crystal, symmetry, system, method, remark, result, experimental value
wolframite-type WMnO4, -, -, LDA, -, modulus of elasticity in shear (isotropic) 71.2 GPa; isotropic modulus of elasticity E 184 GPa; Poisson's ratio (polycrystalline average) 0.294; c11 206 GPa; c12 102 GPa; c13 111 GPa, -
sursassite (Mn2Al3Si3O14H3), -, -, r2SCAN+D4, -, bulk modulus K 148 GPa, -
defect chalcopyrite Ga2HgSe4, -, structure from r2SCAN with the rVV10 vdW correction, DD-RSH-CAM with spin-orbit coupling, -, calculated band gap 2.11 eV, "band gap 1.95 eV (defect chalcopyrite, 298 K)"
cubic Zr3N4, -, -, r2SCAN-L, -, ΔEf -1.68 eV atom⁻¹, -
monoclinic Cu2GeS3, -, -, vdW-DF-cx, -, unit-cell parameter a 6.409 Å; lattice parameter b 11.184 Å; cell length c 6.443 Å; unit cell parameter beta 109.06 deg, "a = 6.449, b = 11.319, c = 6.428 Å (on the paper's own axes)"
monoclinic Li2MoO6Te, "P2_1/c, No. 14", -, vdW-DF2, -, average volume per atom 13.2 Å³/atom, "volume 12.17 Å³/atom (293 K, diffraction)"
Cu2CdSiS4, Pmn21, on the r2SCAN structure, LC-ωPBE, -, calculated band gap 7.26 eV, "band gap 2.52 eV (powder, UV/Vis/NIR diffuse reflectance)"
monoclinic V2Ba2Te2O11, "P2_1/m, No. 11", -, PBE+D3, -, average volume per atom 16.3 Å³/atom, "volume 16.18 Å³/atom (293 K, diffraction)"
CuFeSe2, P-42m, -, vdW-DF3-opt2, -, average volume per atom 20.2 Å³/atom, CuFeSe2 (P-42c): volume 21.12 Å³/atom (diffraction)
LaPO4, P21/c, -, vdW-DF2, -, ΔEf -3.21 eV atom⁻¹, "formation enthalpy -1994 kJ/mol (powder, 298 K, oxide melt solution calorimetry)"
monoclinic AlNa3F6, -, -, PBEsol, -, average volume per atom 11.9 Å³/atom, volume 11.74 Å³/atom (diffraction)
PbFCl-type BiOBr, -, -, RPBE, it relaxed far from the starting structure; the highest polar mode's, TO phonon wavenumber at the Brillouin zone centre 460 cm-1, -
cubic SrF2, -, -, r²SCAN, -, c33 128 GPa; c44 32.9 GPa; c66 32.9 GPa, "C44 31.9 GPa (single crystal, 298 K, adiabatic)"
cubic Zr2Nd2O7, "Fd-3m, No. 227", -, HSEsol, -, highest Γ-point phonon frequency including LO-TO splitting 774 cm-1, -
trippkeite (CuAs2O4), -, -, LDA, -, average volume per atom 14.0 Å³/atom, volume 14.65 Å³/atom (diffraction)
calcite-type FeBO3, -, -, RPBE, -, highest Γ-point phonon frequency including LO-TO splitting 1235 cm-1, -
orthorhombic TiOCl, "Pmmn, No. 59", -, LDA, -, Ti spin moment 0.00 Bohr magnetons, -
spinel Fe2MnO4, -, based on the r²SCAN + U crystal structure, r2SCAN0, -, calculated minimum vertical gap between the valence and conduction bands 2.94 eV, -
potassium blue bronze (Mo10K3O30), -, -, r²SCAN, -, average volume per atom 14.2 Å³/atom, volume 14.08 Å³/atom (diffraction)
pyrochlore Y2Ti2O7, Fd-3m, on the r2SCAN structure, r2SCANh, -, calculated band gap 4.17 eV, -
monoclinic Al4W, "Cm, No. 8", -, HSE06, -, average volume per atom 15.9 Å³/atom, -
spinel Cr2CdSe4, -, -, LAK, -, P-wave velocity 4.44 km s⁻¹; transverse sound velocity 2.30 km s⁻¹; Debye temperature 264 K, "Debye temperature 237 K (polycrystal, calorimetric, low-temperature heat capacity)"
1T-PtS2, P-3m1, -, revPBE, it relaxed far from the starting structure, highest Γ-point phonon frequency including LO-TO splitting 320 cm-1, -
calcite-type VBO3, -, -, LAK, -, ΔEf -2.69 eV atom⁻¹, -
CsCl-type TlI, Pm-3m, -, optB88-vdW, -, unit-cell parameter a 4.231 Å, a = 4.21 Å (CsCl type)
monoclinic LiH3Se2O6, "Pc, No. 7", -, PBEsol, -, ΔEf -1.13 eV atom⁻¹, "formation enthalpy -1371.7 kJ/mol (single crystal, 298.15 K, solution calorimetry)"
triclinic Ce6Si4S17, "P-1, No. 2", -, LDA, -, unit-cell parameter a 8.694 Å; lattice parameter b 9.745 Å; cell length c 13.976 Å; lattice angle α 81.91 deg; unit cell parameter beta 86.91 deg; unit-cell parameter γ 89.65 deg, -
α-MoSi2, -, -, LAK, -, average volume per atom 13.5 Å³/atom, volume 13.42 Å³/atom (diffraction)
cubic Al2CuO4, "Fd-3m, No. 227", -, "BEEF-vdW, with its ensemble's spread", -, ΔEf -2.26 eV atom⁻¹, "formation enthalpy -1824 kJ/mol (powder, DSC of the reaction with CO)"
hexagonal WC, -, -, PBE+D3, -, modulus of elasticity in shear (isotropic) 295 GPa; isotropic modulus of elasticity E 711 GPa; Poisson's ratio (polycrystalline average) 0.206; c11 730 GPa; c12 242 GPa; c13 178 GPa, "shear modulus 270 GPa (ceramic, typical value), Young's modulus 717 GPa (fibre or wire, tensile), Poisson's ratio 0.194, C11 720 GPa (single crystal, ultrasonic pulse-echo), C12 254 GPa (single crystal, ultrasonic pulse-echo), C13 267 GPa (single crystal)"
orthorhombic TaCaO2N, "Pmc2_1, No. 26", -, r2SCAN+rVV10, -, atomisation energy per atom 6.94 eV atom⁻¹, -
scheelite-type MoSrO4, -, -, PBE0, -, unit-cell parameter a 5.418 Å; cell length c 12.043 Å, "a = 5.391, c = 12.012 Å (tetragonal scheelite, 300 K, powder XRD)"